Computed values

formula	symmetry	case	functional	remark	result	experiment
calcium nickel nitride (CaNiN)	P4/mmm, no. 123	-	r²SCAN+rVV10	-	mean atomic volume 14.6 Å3/atom	CaNiN (P42/mmc): volume = 14.98 Å³/atom (diffraction)
CuAl2-type iron distannide	-	-	r2SCAN meta-GGA	-	net magnetic moment μ 0.00 μB per atom	-
Ca2SnS4	Cmmm	-	r²SCAN+rVV10	-	mean refractive index change per unit pressure 13.10 10⁻³ per GPa; max. stress optical coefficient (SOC) 6.8 per TPa; maximum acousto-optic figure of merit M2 for longitudinal waves 9.50 10⁻¹⁵ s³/kg	-
ScAgHg2	Fm-3m, no. 225	-	anisotropic Eliashberg theory in PBEsol	-	critical temperature within the anisotropic Migdal–Eliashberg formalism 0.5 K	-
rubidium hydride (RbH)	P63/mmc, no. 194	-	HSE06 hybrid DFT	-	calculated band gap 3.77 eV	RbH (Fm-3m): band gap = 4.91 eV (powder, optical transmission)
K4OBr2	C2/m	-	r²SCAN, at 300 K with vibrations	-	phonon-corrected volume V at 300 K from the r2SCAN meta-GGA 30.61 Å3/atom	K4OBr2 (I4/mmm): volume = 31.25 Å³/atom (diffraction)
magnesium tetraphosphide (MgP4)	P21/c, no. 14	-	DD-r²SCANH	-	bandgap difference (lowest direct − fundamental, DD-r2SCANH) 0.13 eV	-
K2Mo3As3	P-6m2, no. 187	-	r²SCAN+rVV10	-	maximum plasma frequency over all directions 2.65 eV; difference between the maximum and minimum plasma frequencies 1.94 eV	-
ZrVSi	P4/nmm, no. 129	-	r2SCAN meta-GGA	-	calculated density 5.78 g cm⁻³; energy relative to competing phases -68 meV per atom; cohesive energy per atom 5.82 eV per atom; total density of states (TDOS) at EF 0.43 per eV per atom	-
BaZnSn	P63/mmc, no. 194	-	r2SCAN meta-GGA	-	net magnetic moment μ 0.00 μB per atom	-
Cs5KAs2	P4/mmm, no. 123	-	r²SCAN+rVV10	-	lowest optical phonon frequency -35 cm^-1; maximum zone-center phonon frequency with LO-TO splitting 118 cm^-1	-
ThCoBi	F-43m, no. 216	temperature: 300	Boltzmann equation in PET-MAD, on a structure that the potential relaxed and DFT didn't	-	κC/(κP + κC) at 300 K (phonon BTE, ML potential) 4 %; τ_4ph⁻¹/τ_tot⁻¹ for heat-carrying phonons at T = 300 K (machine-learned potential, Boltzmann equation) 13 %; phonon mean free path at 50% cumulative lattice thermal conductivity at 300 K (BTE, machine-learning potential) 14.5 nm	-
RbPd2As2	Pnma, no. 62	-	r²SCAN+rVV10	-	calculated density 6.12 g cm⁻³; energy relative to competing phases 12 meV per atom; cohesive energy per atom 3.67 eV per atom; total density of states (TDOS) at EF 0.31 per eV per atom	-
KF·2H2O	Pmc21, no. 26	-	r²SCAN+rVV10	-	net magnetic moment μ 0.00 μB per atom	-
copper mercury iodide (Cu2HgI4)	P-42m, no. 111	-	r2SCAN meta-GGA	-	E_form -0.27 eV per atom	-
SrSiN2	I-42d, no. 122	-	r²SCAN+rVV10	-	E_form -1.41 eV per atom	-
BaHgOTe	Cmc21, no. 36	-	HSE06 hybrid DFT	-	calculated smallest direct gap 1.45 eV	-
ScTe2	P-3m1, no. 164	-	r²SCAN+rVV10	-	calculated band gap 0.00 eV	-
K6CdO4	P63mc	-	HSE06 hybrid DFT	-	calculated band gap 3.02 eV	-
MgNi3B	Pm-3m, no. 221	-	PET-OMat	-	isochoric thermal pressure coefficient γV (ML potential, 300 K) 4.40 MPa/K	-
SrMgH4	Cmc21, no. 36	-	optB86b-vdW	-	E_form -0.47 eV per atom	-
TlLaSe2	P63/mmc, no. 194	-	DD-r²SCANH with spin-orbit coupling	-	bandgap difference (lowest direct − fundamental, DD-r2SCANH) 0.61 eV	-
Zn3RuS8	R-3, no. 148	-	r2SCAN meta-GGA	-	E_form -0.52 eV per atom	-
sodium tantalum chloride (NaTaCl6)	P42/mcm, no. 132	-	r2SCAN meta-GGA	-	calculated density 3.26 g cm⁻³; cohesive energy per atom 3.78 eV per atom	-
Cu2ZnBr4	P-42m, no. 111	-	r2SCAN meta-GGA	-	E_form -0.64 eV per atom	-
BeAs2	I41/amd, no. 141	-	HSE06 hybrid DFT	-	calculated band gap 0.21 eV	-
LaPtSb	P63/mmc, no. 194	-	r²SCAN+rVV10	-	net magnetic moment μ 0.00 μB per atom	-
NdRuSi3	I4mm, no. 107	-	r2SCAN meta-GGA	4f moments left out	net magnetic moment μ 0.00 μB per atom	-
Cd4B6O12S	I-43m, no. 217	-	HSE06 hybrid DFT	-	calculated smallest direct gap 5.10 eV	-
soda ash (Na2CO3)	Cc, no. 9	-	DFT (PBEsol)	-	net magnetic moment μ 0.00 μB per atom	-
Bi2SnI2	R-3m	-	HSE06 hybrid DFT	-	calculated band gap 0.11 eV	-
Sc2TlC	P63/mmc, no. 194	wavelength: 633, thickness: 10	r²SCAN, from the optical spectrum	-	ωp,intra 3.81 eV	-